Calculated properties

Q: What does PW91 give for BP (P63/mmc)?
A: The electronic DOS in a window of about ±0.2 eV centered on the Fermi energy is 0.264 states/eV per atom and the Fermi velocity averaged over the Fermi surface is 10.42 10⁵ m/s.

Q: What does PET-OMat-S (machine-learned potential) give for InGaO3 (P63/mmc)?
A: The elastic stiffness constant C44 is 86.97 GPa, the Hill-averaged Poisson ratio is 0.309, the polycrystalline longitudinal sound velocity is 6.391 km s⁻¹, the transverse acoustic velocity vT in polycrystalline form is 3.361 km s⁻¹ and the Debye temperature ΘD from the average sound velocity is 488.6 K.

Q: What does r2SCAN meta-GGA give for Al3B5N8 (Cm) (+1% uniaxial strain along [100])?
A: The largest B–ligand distance in the first coordination shell is 1.736 angstrom and the mean transverse normal strain is -0.196 %.

Task: estimate the PW91 result for LiMn2O3 (C2/c) (+3% biaxial strain in the (100) plane) (remark: not the ground state).
Answer: electronic DOS in a window of about ±0.4 eV centered on the Fermi energy 0.347 states/eV per atom, spin polarisation in the vicinity of the Fermi level 37.00 % and maximum site-projected spin moment 4.125 μB

Task: estimate the DFT (PBEsol) result for TaNbC2 (C2/m) (R-3m order).
Answer: mean atomic volume 11 Å^3/atom

Task: estimate the r2SCAN meta-GGA result for FeRbF4 (P4/mmm).
Answer: maximum site-projected spin moment 3.945 μB

Q: What does DFT-LDA give for Ga4CuRu (Pmmm) (+1.5% biaxial strain in the (001) plane)?
A: The unit-cell parameter a is 3.187 angstrom, the b is 4.405 angstrom, the cell parameter along the c axis is 6.494 angstrom, the ρ_calc is 8.076 g/cm³, the average nearest-neighbor distance is 2.516 angstrom and the distance from copper to the closest atom in its first coordination shell is 2.515 angstrom.

Q: What does r2SCAN meta-GGA give for Pd3PtGe2Si2 (Pm) (at 2 GPa)?
A: The electronic DOS in a window of about ±0.2 eV centered on the Fermi energy is 0.229 states/eV per atom.

Q: What does rVV10 give for PbSi2CGe2 (P3m1) (-1.6% biaxial strain in the (0001) plane)?
A: The mean atomic volume is 19 Å^3/atom.

Task: estimate the r2SCAN meta-GGA result for 2H-SiC (P63mc).
Answer: ρ_calc 3.223 g/cm³, average nearest-neighbor distance 1.882 angstrom, unit-cell parameter a 3.074 angstrom, cell parameter along the c axis 5.047 angstrom and shortest distance between silicon and a neighbouring atom 1.882 angstrom
Experiment gives it a density of 3.2 g/cm³ (2H wurtzite, single crystal, X-ray density, X-ray diffraction) and a = 3.081, c = 5.039 Å (α, wurtzite).

Task: estimate the rSCAN result for In2GaBN4 (Cm).
Answer: theoretical VBM–CBM gap 0.6 eV

Task: estimate the MACE-MPA-0 (machine-learned potential) result for ordered Sc0.5In0.25Al0.25N (P2/m).
Answer: formation enthalpy -1.1 eV per atom

Task: estimate the MACE-MPA-0 (machine-learned potential) result for NiCuCo (P3m1) (remark: without LO-TO splitting).
Answer: highest optical phonon frequency at Γ 245 cm⁻¹

Task: estimate the Stillinger-Weber (force field) result for hexagonal CdSe (+1% uniaxial strain along [0001]).
Answer: E_strained − E_unstrained 0.755 meV per atom and σ (uniaxial, tension positive) 0.852 GPa

Q: What does HSE06 hybrid DFT give for CrCdO2 (P21/m)?
A: The theoretical VBM–CBM gap is 0.0 eV.

Q: What does DFT-LDA give for a 2D sheet of MoNbS4 (+2% biaxial strain in its plane)?
A: The electron work function is 6.3 eV.

Q: What does DFT (PBE) give for NbC (F-43m) (at 10 GPa)?
A: The electronic DOS in a window of about ±0.2 eV centered on the Fermi energy is 0.475 states/eV per atom and the Fermi velocity averaged over the Fermi surface is 5.552 10⁵ m/s.

Q: What does r2SCAN meta-GGA give for Li2PtZn (P4/mmm)?
A: The theoretical VBM–CBM gap is 0.0 eV.

Q: What does rev-vdW-DF2 give for GaB5N3P3 (P-6m2) (at 1 GPa)?
A: The electron effective mass m* is 0.35 m₀.

Task: estimate the MACE-MPA-0 (machine-learned potential) result for In5Zn (R32) (+1% biaxial strain in the (0001) plane).
Answer: E_strained − E_unstrained 0.441 meV per atom and avg. in-plane stress (+ = tension) 0.261 GPa

Task: estimate the DFT (PBEsol) result for rock-salt ScN (Fm-3m) (-2% biaxial strain in the (001) plane) (remark: without LO-TO splitting).
Answer: highest optical phonon frequency at Γ 368 cm⁻¹
As measured, ScN (Fm-3m) has a highest zone-centre phonon of 340.7 cm⁻¹ (film, spectroscopic ellipsometry).

Q: What does PBE+D3(BJ) give for LiOH (P4/nmm)?
A: The mean atomic volume is 8 Å^3/atom.
When it is measured, the volume is 9.08 Å³/atom (diffraction).

Task: estimate the DFT (PBEsol) result for Ag2NiSn (Pm) (+1.5% biaxial strain in the (001) plane).
Answer: theoretical VBM–CBM gap 0.0 eV

Q: What does PW91 give for Li2NiZrO4 (C2/m) (-1.6% uniaxial strain along [010])?
A: The direction-averaged hole mass mh (harmonic mean) is 1.412 m₀, the maximum site-projected spin moment is 1.527 μB, the E_strained − E_unstrained is 2.153 meV per atom and the σ (uniaxial, tension positive) is -4.333 GPa.

Q: What does rev-vdW-DF2 give for ZrWSeTe3 (P3m1)?
A: The electronic DOS in a window of about ±0.2 eV centered on the Fermi energy is 0.337 states/eV per atom.

Q: What does PET-OMat-S (machine-learned potential) give for Ga5Ag3 (Amm2) (remark: without LO-TO splitting)?
A: The highest optical phonon frequency at Γ is 179 cm⁻¹.

Task: estimate the HSE06@PBE result for SbI3 (P63) (-2.4% uniaxial strain along [11-20]).
Answer: theoretical Eg (direct) 2.462 eV
As measured, unstrained SbI3 (R-3) has a band gap of 2.3 eV.

Task: estimate the DFT (PBE) result for Sn2Co3Ag3 (R3m) (no spin).
Answer: unit-cell parameter a 4.430 angstrom, cell parameter along the c axis 22.16 angstrom, ρ_calc 9.758 g/cm³ and average nearest-neighbor distance 2.655 angstrom

Q: What does r2SCAN+D3(BJ) give for ordered Hf0.5Zr0.5TaTe4 (P2/m)?
A: The mean atomic volume is 29 Å^3/atom.

Q: What does DFT-LDA give for InTlNP (R3m) (at 1.5 GPa)?
A: The total DOS at the Fermi energy is 0.185 states/eV per atom.

Q: What does PBE+D3(BJ) give for Sn2Cu3Ag3 (Pm) (+1% uniaxial strain along [001])?
A: The electronic DOS in a window of about ±0.2 eV centered on the Fermi energy is 0.259 states/eV per atom.

Q: What does r2SCAN meta-GGA give for cubic VC?
A: The unit-cell parameter a is 4.148 angstrom, the ρ_calc is 5.858 g/cm³, the average nearest-neighbor distance is 2.074 angstrom, the distance from carbon to the closest atom in its first coordination shell is 2.074 angstrom and the largest C–ligand distance in the first coordination shell is 2.074 angstrom.
In experiments on VC (Fm-3m), a = 4.18 Å (NaCl type) and the density is 5700 kg/m³.